{"compound": "cubic Co4 Sn1 U1", "space_group": "#216", "method": "GGA-PBEsol", "remark": "without LO-TO splitting", "highest phonon wavenumber at q = 0 (without LO–TO splitting) [cm^-1]": 349}
{"compound": "orthorhombic Na1 Nb1 S3", "space_group": "#38", "method": "TASK", "calculated VBM–CBM gap [eV]": 0.00}
{"compound": "hexagonal Fe3 Pb1", "space_group": "#194", "method": "MS-PBEl", "density of states N(E) averaged over approximately EF ± 0.2 eV [states/eV per atom]": 0.643, "spin polarization P close to the Fermi level [%]": -32.49, "largest atomic spin magnetic moment [μ_B]": 2.663}
{"compound": "Pb4MgS3Se2", "space_group": "I4mm", "method": "HSE", "remark": "doubtful: the cell's symmetry or starting geometry may have kept it from a lower structure", "calculated minimum direct band gap [eV]": 1.201}
{"compound": "monoclinic Ag1 Al5 Co2 Ni2", "space_group": "#10", "method": "SevenNet-l3i5 (machine-learned potential)", "mean atomic volume [Å³/atom]": 12.8}
{"compound": "orthorhombic Cu2 K1 Na1 S2", "space_group": "#51", "system": "Cm ordering, 57% unlike pairs", "method": "HSE", "remark": "doubtful: it includes the strain energy of another functional's geometry", "configurational energy (Imm2 ordering taken as zero) [meV atom⁻¹]": 0.935}
{"compound": "cubic O6 Sr2 U1 Zn1", "space_group": "#225", "method": "PET-OMat-S (machine-learned potential)", "K0 [GPa]": 115}
{"compound": "tetragonal Al5 Co1 Ir4", "space_group": "#123", "method": "GGA-PBEsol", "magnetic moment [μB per atom]": 0.03}
{"compound": "tetragonal Ag1 Au1 Sn4", "space_group": "#123", "method": "r²SCAN", "mean atomic volume [Å³/atom]": 25.5}
{"compound": "tetragonal Cu2 Mg1 Mn1 N1", "space_group": "#123", "method": "MACE-MPA-0 (machine-learned potential)", "remark": "not the ground state", "Voigt–Reuss–Hill shear modulus [GPa]": 44.98, "VRH Young's modulus [GPa]": 118.9, "second-order elastic constant C11 [GPa]": 152.4, "second-order elastic constant C12 [GPa]": 75.31, "second-order elastic constant C13 [GPa]": 86.72, "second-order elastic constant C33 [GPa]": 216.2}
{"compound": "Mg2Zn2Se3Te", "space_group": "C2", "method": "GGA-PBEsol", "hole effective mass (harmonic mean over directions) [mₑ]": 0.386}
{"compound": "γ-TiAl", "space_group": "P4/mmm", "system": "+1.5% uniaxial strain along [110]", "method": "r²SCAN", "density of states N(E) averaged over approximately EF ± 0.2 eV [states/eV per atom]": 0.814, "⟨vF⟩ [10⁵ m/s]": 4.015, "strain energy [meV atom⁻¹]": 1.474, "σ_uniaxial (tensile > 0) [GPa]": 2.197}
{"compound": "trigonal Al3 N1 P2", "space_group": "#156", "system": "at the lattice parameters of Ga3NP2", "method": "PET-OMat-S (machine-learned potential)", "Voigt–Reuss–Hill shear modulus [GPa]": 42.58, "VRH Young's modulus [GPa]": 109.2, "second-order elastic constant C11 [GPa]": 130.7, "second-order elastic constant C12 [GPa]": 58.33, "second-order elastic constant C13 [GPa]": 46.46, "second-order elastic constant C33 [GPa]": 196.7}
{"compound": "orthorhombic Au1 In4 Pd1 Sr2", "space_group": "#38", "method": "MACE-MPA-0 (machine-learned potential)", "Voigt–Reuss–Hill shear modulus [GPa]": 19.45, "VRH Young's modulus [GPa]": 50.74, "ν_VRH": 0.304, "vL (polycrystal) [km/s]": 3.028, "speed of sound (shear waves, polycrystal) [km/s]": 1.607, "elastic Debye temperature θD [K]": 180.8}
{"compound": "fcc metallic rhodium", "system": "uniaxially strained by +2% along [110], zero transverse strain", "method": "CHGNet 0.3.0 (machine-learned potential)", "strain energy [meV atom⁻¹]": 4.901, "σ_uniaxial (tensile > 0) [GPa]": 5.167}
{"compound": "orthorhombic As3 Cd2 Cs1 Mg2", "space_group": "#47", "method": "SevenNet-l3i5 (machine-learned potential)", "ΔHf [eV per atom]": -0.45}
{"compound": "tetragonal Hg2 Mg1 Te4 Zn1", "space_group": "#121", "method": "GGA-PBEsol", "K0 [GPa]": 42}
{"compound": "cubic Bi2 Ru1", "space_group": "#225", "method": "HSE", "mean atomic volume [Å³/atom]": 23.9}
{"compound": "rhombohedral Al3 Cu1 Pt3", "space_group": "#160", "method": "EAM (force field)", "remark": "doubtful: it relaxed to a cell whose proportions differ from the given one's by over 8%", "second-order elastic constant C44 [GPa]": 40.82, "ν_VRH": 0.355, "vL (polycrystal) [km/s]": 4.253, "speed of sound (shear waves, polycrystal) [km/s]": 2.014, "elastic Debye temperature θD [K]": 273.0}
{"compound": "cubic Ge3 Pu1", "space_group": "#221", "method": "HSE", "remark": "not the ground state", "magnetic moment [μB per atom]": 0.00}
{"compound": "GaAlS2", "space_group": "P-6m2", "method": "PET-OMAD-S+D3(BJ) (machine-learned potential)", "Voigt–Reuss–Hill shear modulus [GPa]": 25.38, "VRH Young's modulus [GPa]": 63.30, "second-order elastic constant C11 [GPa]": 110.6, "second-order elastic constant C12 [GPa]": 35.01, "second-order elastic constant C13 [GPa]": 13.48, "second-order elastic constant C33 [GPa]": 57.49}
{"compound": "Cs2CdAsH", "space_group": "P21/m", "method": "PET-OMat-S (machine-learned potential)", "ΔHf [eV per atom]": -0.32}
{"compound": "orthorhombic Co1 Pd3", "space_group": "#59", "system": "spin-parallel state", "method": "AM05", "magnetic moment [μB per atom]": 0.76, "expt.": "Co1 Pd3 (alloy, Fm-3m): saturation moment per atom = 0.85 μB (magnetic induction)"}
{"compound": "Rb2Sn2O3", "space_group": "R-3m", "system": "+1.2% shear strain between [1-100] and [0001]", "method": "GGA-PBEsol", "minimum optical phonon frequency ω_min at the Γ point (imaginary modes negative) [cm^-1]": 41.59}
{"compound": "monoclinic Cl2 H1 K1", "space_group": "#11", "system": "at the lattice parameters of TlHCl2", "method": "r2SCAN+rVV10", "remark": "doubtful: it relaxed to a cell whose proportions differ from the given one's by over 8%", "calculated minimum direct band gap [eV]": 5.977}
{"compound": "rhombohedral Co2 Ni1 Sc4 Zn1", "space_group": "#166", "method": "PBEsol+DMFT", "largest long-lived d-shell local moment in the paramagnetic state [μ_B]": 0.279, "maximum instantaneous local moment of a d shell [μ_B]": 1.437, "mass enhancement m*/m": 1.327}
{"compound": "trigonal Cs1 F6 La1 Pb1", "space_group": "#159", "system": "P3 ordering, 100% unlike pairs", "method": "GGA-PBEsol", "mean atomic volume [Å³/atom]": 17.1}
{"compound": "CsLiTeSe", "space_group": "P3m1", "method": "rSCAN", "mean atomic volume [Å³/atom]": 37.0}
{"compound": "Eu2H3Cl", "space_group": "P-3m1", "system": "+2.4% biaxial strain in the (0001) plane", "method": "LDA+U", "largest atomic spin magnetic moment [μ_B]": 6.741}
{"compound": "cubic Ga1 Li1 Ni1 Ru1", "space_group": "#216", "method": "PET-OMat-S (machine-learned potential)", "mean atomic volume [Å³/atom]": 12.4}
{"compound": "In2Al2NSb3", "space_group": "Pmm2", "method": "r²SCAN", "density of states N(E) averaged over approximately EF ± 0.2 eV [states/eV per atom]": 0.096}
{"compound": "UB2C", "space_group": "R-3m", "method": "MACE-MPA-0 (machine-learned potential)", "mean atomic volume [Å³/atom]": 11.1}